{"compound": "titanium monosulphide (TiS)", "space_group": "No. 187", "system": "[1-100]–[0001] shear strain: +0.75%", "method": "DFT (PBEsol)", "lowest zone-center optical phonon frequency (negative if imaginary) [cm-1]": 344.5}
{"compound": "MoPt2", "space_group": "Immm", "method": "BEEF-vdW", "mean atomic volume [Å³/atom]": 15.6, "experiment": "volume = 15.06 Å³/atom (diffraction)"}